Hf2CN4 (P-3m1, trigonal), (0001)-plane biaxial strain: +3%, cell clamped out of plane
functional: DFT (PBEsol)
hole mass (harmonic mean over directions): 1.035 m_e
energy relative to the unstrained cell: 24.82 meV/atom
mean in-plane stress, positive in tension: 10.48 GPa

C6H5BrN2 (P-1, triclinic)
functional: rVV10
formation energy: -0.10 eV per atom

Hf2Ge (I4/mcm, tetragonal), +1.5% axial strain along [001] at fixed cross-section
functional: DFT (r2SCAN)
calculated band gap: 0.00 eV
experimental value: unstrained Hf2Ge (I4/mcm): band gap = 0 eV (metallic, no gap)

BeCN2 (I-42d, tetragonal), +1.5% (001) biaxial strain
functional: PET-MAD-S 1.6 (machine-learned potential)
volume: 9.7 Å³ per atom

Ti2Zr4BSb2 (Amm2, orthorhombic)
functional: DFT (r2SCAN)
longest distance from Zr to its first shell of neighbours: 3.100 Å

Al2In3N4As (Imm2, orthorhombic)
functional: PET-OMat-S (machine-learned potential)
lowest optical phonon at the zone centre (negative if imaginary): 57.38 cm⁻¹

ZnMgSrF6 (P312, trigonal), +1% (0001) biaxial strain
functional: hybrid DFT (HSE06)
calculated smallest direct gap: 7.783 eV
energy relative to the unstrained cell: 0.767 meV/atom
mean in-plane stress, positive in tension: 1.108 GPa

GeSnO2Cl2 (P4mm)
functional: rev-vdW-DF2
volume: 16.8 Å³ per atom

Fe5Sn2Si (Cmmm)
functional: PET-OMat-S (machine-learned potential)
remark: not the ground state
formation energy: 0.08 eV per atom

C28H26N4S4 (P-1, triclinic)
functional: HSE06+D3(BJ)
remark: doubtful: the cell isn't fully relaxed
calculated smallest direct gap: 1.302 eV

Ni7Mo (P-6m2, hexagonal), +0.5% (0001) biaxial strain
functional: hybrid DFT (HSE06)
density of states within about 0.2 eV of the Fermi level: 0.541 states/eV per atom
energy relative to the unstrained cell: 0.703 meV/atom
mean in-plane stress, positive in tension: 2.045 GPa

AlGa4InAs6 (Pmm2, orthorhombic)
functional: DFT (r2SCAN)
hole mass (harmonic mean over directions): 0.145 m_e
median energy of the optical transitions: 4.331 eV

Ni2Pd2PtFe2 (C2/m, monoclinic)
functional: DFT (r2SCAN)
net magnetic moment: 1.27 μB per atom

Ag2LiCl3 (Fmmm, orthorhombic)
functional: DFT-LDA
calculated band gap: 1.09 eV

IrPd6Fe (P4/mmm, tetragonal)
functional: DFT (PBEsol)
lattice constant a: 3.854 Å
lattice constant c: 7.636 Å
density: 12.98 g/cm³
mean distance to the nearest neighbour: 2.701 Å

AuGeSb (F-43m)
functional: OFR2
formation energy: 0.11 eV per atom